Calculated properties

chromatite (CaCrO4) | PBEsol | lattice constant a: 7.226 Å | lattice constant c: 6.222 Å | density: 3.191 g/cm³ | mean distance to the nearest neighbour: 1.767 Å | shortest distance from Cr to its first shell of neighbours: 1.645 Å | longest distance from Cr to its first shell of neighbours: 1.645 Å [experiment: a = 7.25, c = 6.34 Å (ZrSiO4 type), density 3.12 g/cm³]
VTiSiC3 [#156], at 3 GPa | PET-OMat-S (machine-learned potential) | volume: 11.6 Å³ per atom
Ba3SiSe5 [I4/mcm] | r2SCAN+D3(BJ) (remark: without LO-TO splitting) | top optical phonon: 444 cm⁻¹
BaZrSiO5 [#15] | OFR2 (remark: doubtful) | hole mass (harmonic mean over directions): 1.676 m_e
MgGeO3 [P21/m] | PET-OMat-S+D3(BJ) (machine-learned potential) | volume: 12.1 Å³ per atom [experiment: MgGeO3 (C2/c): volume 10.88 Å³/atom (293 K, diffraction)]
Hf2CSe [R3m] | PBEsol | bulk modulus: 175 GPa
MnAlTe [#216] | PBEsol (remark: not the ground state) | volume: 21.9 Å³ per atom
MgZn2As2 [#164] | PBEsol | elastic constant C44: 24.03 GPa | Poisson's ratio (Hill average): 0.291 | longitudinal speed of sound in a polycrystal: 4.554 km/s | transverse speed of sound in a polycrystal: 2.473 km/s | elastic Debye temperature: 309.3 K
HfTi2Li3 [#123] | r²SCAN | net moment: 0.33 μB per atom
NaCl-type MgTe, +3% biaxial strain in the (111) plane | LAK | volume: 28.3 Å³ per atom [experiment: unstrained MgTe (P63mc): volume 32.42 Å³/atom (diffraction)]
YAlO3 [#155] | r²SCAN | lowest optical phonon at the zone centre (negative if imaginary): 124.5 cm⁻¹ | mean lattice thermal conductivity at 300 K: 3.282 W/(m K) | lattice thermal conductivity across the c axis at 300 K: 3.493 W/(m K) | lattice thermal conductivity along the c axis at 300 K: 2.860 W/(m K) | mean lattice thermal conductivity at 300 K with a single isotope of each element: 3.282 W/(m K) [experiment: YAlO3 (orthorhombic, Pnma): thermal conductivity 11 W/(m K), thermal conductivity 11 W/(m K) (single crystal, 300 K, undoped)]
PtCuGa4 [P4/mmm] | HSE06 (remark: doubtful: it includes the strain energy of another functional's geometry) | energy of formation: -0.40 eV per atom
NaLaSSe [#160] | PBEsol | static permittivity: 14.4
MgCaSe2 [#160] | PET-OMat-S (machine-learned potential) | lowest optical phonon at the zone centre (negative if imaginary): 39.62 cm⁻¹ | mean lattice thermal conductivity at 300 K: 4.806 W/(m K) | lattice thermal conductivity across the c axis at 300 K: 5.468 W/(m K) | lattice thermal conductivity along the c axis at 300 K: 3.479 W/(m K) | mean lattice thermal conductivity at 300 K with a single isotope of each element: 4.929 W/(m K)
SrAl [#63] | HSE06 | volume: 34.0 Å³ per atom
MgZnSSe [#123] | MS-B86bl | energy of formation: -0.84 eV per atom
La2GeMoO8 [I-4], +1.6% biaxial strain in the (001) plane | r²SCAN | strain normal to the (001) plane: -1.514 %
TiNiCuAl [#186] | PET-OMat-S (machine-learned potential) | lowest optical phonon at the zone centre (negative if imaginary): 100.0 cm⁻¹
HfZr3O8 [#21] | r2SCAN+D3(BJ)-ATM (remark: doubtful) | hole mass (harmonic mean over directions): 1.164 m_e
chalcopyrite Ga2SbAs | PBEsol | calculated band gap: 0.15 eV [experiment: GaAs0.5Sb0.5 (alloy, F-43m): band gap 0.81 eV]
D022 NbPd3 | r²SCAN (remark: without LO-TO splitting) | top optical phonon: 207 cm⁻¹
TaPt5 [#12], +3% biaxial strain in the (001) plane | MACE-MPA-0 (machine-learned potential) | energy relative to the unstrained cell: 28.86 meV/atom | mean in-plane stress, positive in tension: 9.305 GPa
HfZrNb2Ge2 [#107] | PET-MAD-S 1.6 (machine-learned potential) | volume: 18.5 Å³ per atom
In2B2AsBi3 [#5] | HSE06 | volume: 25.6 Å³ per atom